Task: estimate the hybrid DFT (HSE06) result for O-site P (site 3 of 3) in MoInO₄F in C2/m (1 in 16).
Answer: calculated largest eigenvalue gap in the neighborhood of the Fermi level 2.191 eV, calculated occupied-unoccupied gap 2.191 eV, total magnetic moment per cell 1 μB and maximum local spin moment 0.462 μB

Experimentally, BaAl2O4 (P63) has an optical gap of 6.5 eV (roughly, at 10 K, by ultraviolet excitation spectroscopy, on a powder).
Q: What does HISS give for paraelectric barium aluminate?
A: The calculated largest eigenvalue gap in the neighborhood of the Fermi level is 6.482 eV and the calculated occupied-unoccupied gap is 6.482 eV.

Task: estimate the HISS result for Te-site As in HgNaCsTe₂ in C2/m (1 in 12).
Answer: calculated largest eigenvalue gap in the neighborhood of the Fermi level 1.436 eV, calculated occupied-unoccupied gap 1.436 eV, total magnetic moment per cell 1 μB and maximum local spin moment 0.436 μB

Q: What does r2SCAN+D4 give for Te-site P (site 1 of 6) in HgCd₄MgTe₆ in Cm (1 in 18)?
A: The calculated largest eigenvalue gap in the neighborhood of the Fermi level is 1.098 eV and the calculated occupied-unoccupied gap is 0.000 eV.